PbSnTeSe [Pmm2] was studied in MS-B86bl, where its volume equals 31.5 A^3/atom.

kotulskite (PdTe) [P63/mmc] (+2.25% shear strain between [1-100] and [0001]) was studied in SevenNet-0 (machine-learned potential), where its energy relative to the unstrained structure equals 0.377 meV atom⁻¹ and its shear stress component equals 0.236 GPa.

Mg4CuPdGe2 [P-6m2] (-1% uniaxial strain along [1-100]) was studied in r2SCAN, where its average transverse strain equals 0.382 %.

Bi2O2S [Pnnm] (+0.5% (100) biaxial strain) was studied in r2SCAN, where its volume equals 18.2 A^3/atom.

Within PET-OMat-S (machine-learned potential), Nb3W4Mo [I4/mmm] (I4/mmm order with 42% unlike pairs) is found to have an energy relative to the P4/mmm ordering of 0.260 meV atom⁻¹.

WTiSSe3 [C2/m] (P = 1 GPa) was studied in GFN1-xTB (tight binding), where its average DOS within approximately ±0.4 eV of the Fermi level equals 0.770 states/eV per atom.

Within PBEsol, Cd3SnO (cadmium tin oxide) [Pm-3m] is found to have an enthalpy of formation of -0.16 eV/atom.

BaAu2SiS3Se [C2] (C2 chemical order, 40% hetero-pairs) was studied in PET-OMat-S (machine-learned potential), where its E − E(P1 order, 50% unlike pairs) equals -1.523 meV atom⁻¹.

Within DD-r2SCANH, RaMnTeO6 [P312] (at 2 GPa) is found to have a computed E_gap of 4.66 eV.

LiBC4N4 [P-43m] was studied in PBEsol, where its computed min. direct gap equals 6.428 eV.

Within rVV10, C6H14AgN4O12 [P-1] is found to have an enthalpy of formation of -0.82 eV/atom.

Within HSE06, rutile-type ZrO2 is found to have a volume of 12.8 A^3/atom. Measurements on ZrO2 (P21/c) find a volume of 11.74 Å³/atom (diffraction).

Within LDA, Ag3LaGa2O6 (silver lanthanum gallium oxide) [C2/m] is found to have a computed min. direct gap of 1.032 eV.

Within PBEsol, B1 YN (-0.5% (111) biaxial strain) is found to have an energy relative to the unstrained structure of 0.946 meV atom⁻¹ and an average in-plane normal stress (+ tensile, − compressive) of -1.946 GPa.

MoFeIrGe (molybdenum iron iridium germanide) [R3m] was studied in PET-OMat-S (machine-learned potential), where its volume equals 14.0 A^3/atom.

Within PBEsol, intermetallic FeSn8 [P-62m] is found to have an average DOS within approximately ±0.2 eV of the Fermi level of 0.647 states/eV per atom.

Within mBEEF, Pb2FeTaO6 (lead iron tantalum oxide) [P4/mmm] (remark: not the ground state) is found to have an average DOS within approximately ±0.2 eV of the Fermi level of 0.106 states/eV per atom and a spin polarization around the Fermi energy of -64.19 %.

Within WC, AuSbAs [P213] is found to have an enthalpy of formation of 0.03 eV/atom.

intermetallic FeNi [P4/mmm] (constrained to the FePt lattice) was studied in PBEsol, where its net spin moment equals 1.75 μB per atom. In experiments on unstrained Fe0.5Ni0.5 (alloy, Fm-3m), the saturation moment per atom is 1.69 μB (experimental value quoted from Swartzendruber et al.).

Fe3GeTe2 [P63/mmc] was studied in rVV10, where its volume equals 19.9 A^3/atom.

Cd2Hg2ZnSe3S2 [Cm] (+2% biaxial strain in the (100) plane) was studied in PBEsol, where its energy relative to the unstrained structure equals 4.785 meV atom⁻¹ and its average in-plane normal stress (+ tensile, − compressive) equals 1.548 GPa.

Within RPA@r2SCAN, V2CoAl [Immm] is found to have an enthalpy of formation of -0.26 eV/atom.

Within WC, KNbO3 (potassium niobium oxide) [P4mm] (strained +1.8% in shear between [110] and [001]) is found to have a computed min. direct gap of 2.924 eV.

Within RPA@r2SCAN, V2CoIrSi2 (vanadium cobalt iridium silicide) [P-4m2] is found to have an enthalpy of formation of -0.49 eV/atom.

Within HSE06, Th4N2Bi2SO [C222] (+1.5% biaxial strain in the (100) plane) is found to have a volume of 23.8 A^3/atom.

SnPt2S2Se4 [P3m1] ([1-100] axis strained uniaxially by +2.4%) was studied in r2SCAN, where its computed E_gap equals 0.00 eV.

Within HSE06, Ti3Sn2N5 [C2/m] is found to have an average DOS within approximately ±0.2 eV of the Fermi level of 0.324 states/eV per atom.

Within BEEF-vdW, intermetallic DyRuNi [Imma] (-3.6% (100) biaxial strain) is found to have a net spin moment of 1.60 μB per atom.

Within LDA, HgAsSb [P3m1] (+1% biaxial strain in the (0001) plane) (remark: doubtful: it relaxed to a cell whose proportions differ from the given one's by over 8%) is found to have a volume of 24.3 A^3/atom.

Within LDA, intermetallic HfAu2 [I4/mmm] is found to have an average DOS within approximately ±0.2 eV of the Fermi level of 0.506 states/eV per atom and a mean Fermi speed of 3.060 10⁵ m/s.

Within RPA@PBEsol, intermetallic VMnCoPt [Pmmm] (remark: doubtful: it includes the strain energy of another functional's geometry) is found to have an enthalpy of formation of -0.32 eV/atom.

CrB3 (chromium boride) [R-3m] was studied in PBEsol+DMFT, where its highest long-lived on-site d-electron moment in the paramagnetic (PM) phase equals 0.182 μ_B, its largest instantaneous d-electron local moment equals 1.847 μ_B and its quasiparticle mass renormalization equals 1.196.